Calculated properties

We ran r2SCAN meta-GGA on La₄ReSi₅O₁₈ (P1, No. 1) (remark: the magnetic order is undecided) and found that its largest atomic moment is 0.36 μB, its magnetisation is 0.03 T and its lead of parallel spins over the best other order is 0.0 meV per magnetic atom.

We ran r2SCAN meta-GGA on Mn₄Ni₁₅Pd (P4/mmm, No. 123) and found that its largest atomic moment is 3.57 μB, its magnetisation is 1.30 T, its size of the spin polarisation at Fermi level is 51 % and its lead of parallel spins over the best other order is 10 meV per magnetic atom.

We ran r2SCAN meta-GGA on FeCo4Ni4 (I4/mmm) and found that its largest atomic moment is 2.98 μB, its magnetisation is 1.55 T, its size of the spin polarisation at Fermi level is 73 % and its lead of parallel spins over the best other order is 123 meV per magnetic atom.

We ran r2SCAN+rVV10 on Ca₄CuGa₃ (Amm2, No. 38) and found that its largest atomic moment is 0.02 μB, its magnetisation is 0.01 T and its size of the spin polarisation at Fermi level is 19 %.

We ran HSE06 hybrid DFT on Mg7NiO8 (P4/mmm) and found that its largest atomic moment is 1.68 μB, its magnetisation is 0.00 T and its lead of parallel spins over the best other order is -91 meV per magnetic atom.

We ran r2SCAN+U on Cs₂CoO₃ (Cmce, No. 64) and found that its largest atomic moment is 2.84 μB, its magnetisation is 0.00 T and its lead of parallel spins over the best other order is -243 meV per magnetic atom.

In the lab, MnInO3 (P63cm) shows an ordered moment of 3.25 μB (for Mn, at 1.5 K, by neutron diffraction, on a powder). When MnInO₃ (P6₃/mmc, No. 194) is calculated with r2SCAN meta-GGA (remark: the magnetic order is undecided), the largest atomic moment is 3.13 μB and the magnetisation is 0.00 T.

We ran r2SCAN meta-GGA on ZrFe₃ (P-4m2, No. 115) and found that its largest atomic moment is 3.16 μB, its magnetisation is 1.28 T, its size of the spin polarisation at Fermi level is 15 % and its lead of parallel spins over the best other order is 109 meV per magnetic atom.

When A-site-ordered perovskite YCu₃Cr₄O₁₂ is calculated with r2SCAN+rVV10, the largest atomic moment is 2.06 μB, the magnetisation is 0.00 T and the lead of parallel spins over the best other order is -36 meV per magnetic atom.

When Ti₅Nb₂O₁₄ (Cmmm, No. 65) is calculated with r2SCAN meta-GGA, the largest atomic moment is 0.26 μB, the magnetisation is 0.10 T, the size of the spin polarisation at Fermi level is 81 % and the lead of parallel spins over the best other order is 6 meV per magnetic atom.

We ran r2SCAN meta-GGA on TiCrC₂ (R-3m, No. 166) (remark: the magnetic order is undecided) and found that its largest atomic moment is 1.77 μB, its magnetisation is 0.55 T, its size of the spin polarisation at Fermi level is 71 % and its lead of parallel spins over the best other order is 1 meV per magnetic atom.

When Hf6Co16Ge7 (Fm-3m) is calculated with r2SCAN meta-GGA, the largest atomic moment is 1.26 μB, the magnetisation is 0.00 T, the size of the spin polarisation at Fermi level is 0.00 % and the lead of parallel spins over the best other order is -37 meV per magnetic atom.

In the lab, SrCoO3 (Pm-3m) shows a net moment of 0.5 μB/atom (on a bulk sample). In the lab, SrCoO3 (cubic perovskite, Pm-3m) shows an ordered moment of 2.5 μB (single crystal, for Co, high-pressure synthesis). When SrCoO3 (C2/m) is calculated with r2SCAN meta-GGA, the largest atomic moment is 0.88 μB, the magnetisation is 0.20 T and the lead of parallel spins over the best other order is 4 meV per magnetic atom.

When FeGa (R-3m, No. 166) is calculated with r2SCAN meta-GGA, the largest atomic moment is 2.68 μB, the magnetisation is 1.03 T, the size of the spin polarisation at Fermi level is 64 % and the lead of parallel spins over the best other order is 7 meV per magnetic atom.

We ran r2SCAN meta-GGA on Mn2AgZn9 (P4/mmm) and found that its largest atomic moment is 3.58 μB, its magnetisation is 0.00 T and its size of the spin polarisation at Fermi level is 0.00 %.

We ran r2SCAN+rVV10 on MoGa15Ge4Sb8Te4 (P1) and found that its largest atomic moment is 1.84 μB, its magnetisation is 0.00 T and its lead of parallel spins over the best other order is -4 meV per magnetic atom.

When Gd2MgCo2 (Cmmm) is calculated with r2SCAN meta-GGA, the largest atomic moment is 7.29 μB, the magnetisation is 1.36 T, the size of the spin polarisation at Fermi level is 32 % and the lead of parallel spins over the best other order is -92 meV per magnetic atom.

When Sc₆CoCu₅ (Immm, No. 71) is calculated with r2SCAN+rVV10, the largest atomic moment is 1.37 μB, the magnetisation is 0.00 T, the size of the spin polarisation at Fermi level is 0.00 % and the lead of parallel spins over the best other order is -16 meV per magnetic atom.

We ran r2SCAN+U on CuCrSbO₆ (P4₂nm, No. 102) and found that its largest atomic moment is 1.69 μB, its magnetisation is 0.00 T and its lead of parallel spins over the best other order is -92 meV per magnetic atom.

When Ag₈Ga₇MoO₁₆ (R-3m, No. 166) is calculated with HSE06 hybrid DFT (remark: the magnetic order is undecided), the largest atomic moment is 1.66 μB and the magnetisation is 0.00 T.

When Sr₇Cu₁₆GaO₂₄ (P1, No. 1) is calculated with r2SCAN+U, the largest atomic moment is 0.60 μB and the magnetisation is 0.00 T.

We ran r2SCAN+U on Sr₁₆MnV₇O₃₂ (Pmmm, No. 47) (remark: the magnetic order is undecided) and found that its largest atomic moment is 3.30 μB, its magnetisation is 0.00 T and its lead of parallel spins over the best other order is -1 meV per magnetic atom.

When NiAu₃ (P4/mmm, No. 123) is calculated with r2SCAN meta-GGA, the largest atomic moment is 0.57 μB, the magnetisation is 0.00 T, the size of the spin polarisation at Fermi level is 0.00 % and the lead of parallel spins over the best other order is -18 meV per magnetic atom.

Experiment gives PdAs2O6 (P-31m) an ordered moment of 1.92 μB (for Pd, at 5 K, by neutron diffraction, on a powder). We ran DFT (PBEsol) on PdAs₂O₆ (P-31m, No. 162) and found that its largest atomic moment is 1.14 μB, its magnetisation is 0.00 T and its lead of parallel spins over the best other order is -104 meV per magnetic atom.